Ge5Si3 (space group Pm, monoclinic), +1.2% (001) biaxial strain by r2SCAN => volume per atom 22.1 Å³/atom
MoWSi4 (space group Cmmm, orthorhombic) by PBEsol => density of states within about 0.2 eV of the Fermi energy 0.084 states/eV per atom, G_Hill 195.6 GPa, Hill-averaged Young's modulus 455.6 GPa, Hill-averaged Poisson ratio 0.164, aggregate compressional wave velocity VP 7.731 km s⁻¹, speed of sound (shear waves, polycrystal) 4.899 km s⁻¹
hcp Al, ε_[0001] = +0.8%, uniaxial by HSE06 => calculated band-gap energy 0.00 eV [experimental value: unstrained Al (Fm-3m): band gap = 0 eV (a metal, no gap)]
Bi2SiO5 (space group Cmc21, orthorhombic), ε_[100] = -3%, uniaxial by HSE06 => calculated direct gap Eg,dir 3.840 eV
Si3Ni2 (space group Immm), on the lattice of Al3Ni2 by LDA => density of states within about 0.2 eV of the Fermi energy 0.510 states/eV per atom
Hf2BC (space group Amm2, orthorhombic) by HSE06 => volume per atom 12.1 Å³/atom
Ca2PdAu (space group Fm-3m), +0.5% biaxial strain in the (110) plane by PET-OMat-S (machine-learned potential) => energy relative to the unstrained structure 0.302 meV/atom, mean in-plane stress (negative in compression) 0.405 GPa
In2CoNiSb2 (space group R3m, rhombohedral) by r2SCAN => E_f -0.10 eV per atom
ZnTe (space group F-43m), +1.6% uniaxial strain along [111] by PBEsol => minimum optical phonon frequency ω_min at the Γ point (imaginary modes negative) 176.8 cm-1
ZrVP (space group P-62m, hexagonal) by PBEsol => speed of sound (shear waves, polycrystal) 4.172 km s⁻¹, θD from elastic constants 559.0 K
Hf3ZrO (space group Pm-3m, cubic) by HSE06 => bulk modulus K 139 GPa
MnFePtNi3 (space group P4mm, tetragonal) by BEEF-vdW => calculated band-gap energy 0.00 eV
MgAg2SiS4 (space group I-42m, tetragonal) by r2SCAN => calculated band-gap energy 1.98 eV
TaTiGeSi3 (space group C2, monoclinic) by PBEsol => aggregate compressional wave velocity VP 6.723 km s⁻¹, speed of sound (shear waves, polycrystal) 4.116 km s⁻¹, θD from elastic constants 555.6 K
LiMgCuSn (space group F-43m, cubic) by r2SCAN (remark: doubtful: two programs disagree under PBEsol) => electrical resistivity at 300 K 14.2 micro-ohm cm
BaSr2SnC (space group P4/mmm, tetragonal) by HSE06 (remark: without LO-TO splitting) => highest phonon wavenumber at q = 0 (without LO–TO splitting) 383 cm-1
Cu2HgSiSeTe3 (space group Cm, monoclinic) by PET-OMAD-S (machine-learned potential) => volume per atom 26.0 Å³/atom
Nb4AsP3 (space group Pmm2, orthorhombic), -1.5% (001) biaxial strain by PBEsol (remark: without LO-TO splitting) => highest phonon wavenumber at q = 0 (without LO–TO splitting) 392 cm-1
ZnSb2Se (space group R3m) by r2SCAN+D3(BJ) => D_calc 5.629 g/cc, average nearest-neighbor distance 2.622 Å, cell length a 4.064 Å, cell parameter along the c axis 23.99 Å, mean distance d_avg of the 3 nearest atoms from the Se site 2.431 Å
LuOF (space group Pnma, orthorhombic) by B1WC => calculated direct gap Eg,dir 6.771 eV
Co2FeSi (space group Fm-3m, cubic), +1.5% (001) biaxial strain by PBEsol => density of states within about 0.2 eV of the Fermi energy 1.156 states/eV per atom, avg. Fermi velocity vF 2.186 10⁵ m/s, electron spin polarization in an energy window around EF -67.49 %, highest spin moment of any atom 2.729 Bohr magnetons, energy relative to the unstrained structure 3.814 meV/atom, mean in-plane stress (negative in compression) 3.527 GPa [experimental value: unstrained Co2FeSi (L2_1 full Heusler, Fm-3m): ordered moment = 2.6 μB (for Fe, 300 K, XMCD at L2)]
P4SeTe5 (space group C2/m, monoclinic) by r2SCAN+SOC (remark: doubtful) => density of states within about 0.2 eV of the Fermi energy 0.355 states/eV per atom
Rb2ZnH4 (space group I4/mmm, tetragonal) by PBEsol => minimum optical phonon frequency ω_min at the Γ point (imaginary modes negative) -165.9 cm-1, average ε∞ 4.782, polarization-averaged long-wavelength refractive index 2.187, ne − no -0.227
CoAlSi (space group P21/m, monoclinic) by MACE-MPA-0 (machine-learned potential) => bulk modulus K 159 GPa